{"formula": "AgBiSeBr2", "sg": "C2/m", "xc": "HSE06+D3", "energy of formation [eV/atom]": -0.51}
{"formula": "KFeO3", "sg": "Fd-3m", "xc": "DFT-PBE", "density [g/cm³]": 3.79, "energy above competing phases [meV/atom]": 184, "cohesive energy [eV/atom]": 4.22, "states at Fermi level [per eV per atom]": 0.02}
{"formula": "Mn2CoSb", "sg": "F-43m", "xc": "DFT-PBE", "energy of formation [eV/atom]": 0.09}
{"formula": "Hf2Zr2Al3", "sg": "P6/mmm", "xc": "DFT-PBE", "theoretical band gap [eV]": 0.00}
{"formula": "IrTe2Cl", "sg": "P21/c", "xc": "r²SCAN+rVV10", "volume [Å³/atom]": 25.1}
{"formula": "ScBeSi", "sg": "P63/mmc", "xc": "DFT-r2SCAN", "volume [Å³/atom]": 15.1}
{"formula": "Y2NbBe4S", "sg": "R-3m", "case": "element: Be", "xc": "PBEsol, harmonic", "root-mean-square displacement of Be along one axis at 298 K by PBEsol [Å]": 0.080}
{"formula": "CuPtF6", "sg": "I4/m", "expt.": "CuPtF6 (P-1): volume = 12.28 Å³/atom (diffraction)", "xc": "DFT-r2SCAN", "volume [Å³/atom]": 14.0}
{"formula": "LiRh2B2", "sg": "Fddd", "xc": "DFT-PBE", "energy of formation [eV/atom]": -0.30}
{"formula": "AgMnO2", "sg": "C2/m", "xc": "DFT-PBE", "net moment [μB/atom]": 0.00}
{"formula": "Na5Li2Mn3Se10", "sg": "C2/m", "xc": "DFT-r2SCAN", "energy of formation [eV/atom]": -0.96}
{"formula": "Bi2Hg3S2Cl8", "sg": "C2/m", "expt.": "Bi2Hg3S2Cl8 (monoclinic): density = 5.744 g/cm³ (calculated from X-ray cell)", "xc": "DFT-PBE", "density [g/cm³]": 5.30, "energy above competing phases [meV/atom]": -1, "cohesive energy [eV/atom]": 2.30}